When Sc2AsPO8 (I-4m2) (-1.5% biaxial strain in the (001) plane) is calculated with DFT-r2SCAN, the lattice constant a is 6.579 Å, the lattice constant c is 6.027 Å, the density is 4.123 g/cm³, the mean distance to the nearest neighbour is 1.695 Å, the shortest distance from Sc to its first shell of neighbours is 2.077 Å and the longest distance from Sc to its first shell of neighbours is 2.354 Å. Measurements on CaMgSi2O6 (C2/c) find a = 9.743, b = 8.923, c = 5.251 Å (on the paper's own axes). Measurements on unstrained CaMgSi2O6 (diopside, C2/c) find a density of 3.277 g/cm³ (single crystal, 298 K, X-ray density). We ran DFT-r2SCAN on diopside (CaMgSi2O6) (biaxial ε_∥ = -2%, (001) plane) and found that its lattice constant a is 9.556 Å, its lattice constant b is 8.732 Å, its lattice constant c is 5.284 Å, its density is 3.379 g/cm³, its mean distance to the nearest neighbour is 1.720 Å and its shortest distance from O to its first shell of neighbours is 1.584 Å. We ran DFT-PBE on PdNiGeSi (Pmn2_1) and found that its lattice constant a is 3.361 Å, its lattice constant b is 5.713 Å, its lattice constant c is 6.028 Å, its density is 7.629 g/cm³ and its mean distance to the nearest neighbour is 2.407 Å. We ran DFT-PBE on Ba2ZrTiO6 (P4mm) and found that its lattice constant a is 5.797 Å, its lattice constant c is 4.235 Å, its density is 5.947 g/cm³ and its mean distance to the nearest neighbour is 2.154 Å. When CsNbWO6 (Imma) (biaxial ε_∥ = +1.5%, (100) plane) is calculated with DFT-PBEsol, the lattice constant a is 7.271 Å, the lattice constant b is 7.487 Å, the lattice constant c is 10.57 Å, the density is 5.836 g/cm³, the mean distance to the nearest neighbour is 2.081 Å and the shortest distance from Cs to its first shell of neighbours is 3.281 Å. We ran PBE+D3(BJ) on In8Te2Se3S3 (P3m1) (-0.8% uniaxial strain along [1-100]) and found that its lattice constant a is 4.030 Å, its lattice constant c is 33.47 Å, its density is 5.289 g/cm³, its mean distance to the nearest neighbour is 2.659 Å, its shortest distance from Se to its first shell of neighbours is 2.659 Å and its longest distance from Se to its first shell of neighbours is 2.667 Å. We ran DFT (LDA) on MnNiS2 (R-3m) and found that its lattice constant a is 3.335 Å, its lattice constant c is 16.37 Å, its density is 5.617 g/cm³ and its mean distance to the nearest neighbour is 2.345 Å. When ordered W0.5Mo0.5O3 (P4/nmm) (biaxial ε_∥ = -1.5%, (001) plane) is calculated with DFT-PBEsol, the lattice constant a is 5.223 Å, the lattice constant c is 8.069 Å, the density is 5.670 g/cm³, the mean distance to the nearest neighbour is 1.802 Å, the shortest distance from O to its first shell of neighbours is 1.722 Å and the longest distance from O to its first shell of neighbours is 1.883 Å. We ran PBE+D3(BJ) on MoWS2Te2 (P-6m2) (-1.5% biaxial strain in the (0001) plane) and found that its lattice constant a is 3.258 Å, its lattice constant c is 13.05 Å, its density is 8.292 g/cm³, its mean distance to the nearest neighbour is 2.558 Å, its shortest distance from Te to its first shell of neighbours is 2.685 Å and its longest distance from Te to its first shell of neighbours is 2.685 Å. As measured, SnSe2 (P-3m1) has a = 3.811, c = 6.137 Å (powder X-ray diffraction) and a density of 6.01 g/cm³ (trigonal). We ran PBE+D3(BJ) on 1T-SnSe2 (P-3m1) and found that its lattice constant a is 3.841 Å, its lattice constant c is 6.002 Å, its density is 5.989 g/cm³ and its mean distance to the nearest neighbour is 2.732 Å. When ordered Nb3Al0.5In0.5 (Pm-3) is calculated with DFT-PBE, the lattice constant a is 5.259 Å, the density is 7.982 g/cm³ and the mean distance to the nearest neighbour is 2.638 Å. We ran DFT-PBEsol on ordered LiTa0.5Nb0.5O3 (P4/m) and found that its lattice constant a is 5.365 Å, its lattice constant c is 3.914 Å, its density is 5.656 g/cm³, its mean distance to the nearest neighbour is 2.047 Å, its shortest distance from Nb to its first shell of neighbours is 1.957 Å and its longest distance from Nb to its first shell of neighbours is 1.975 Å.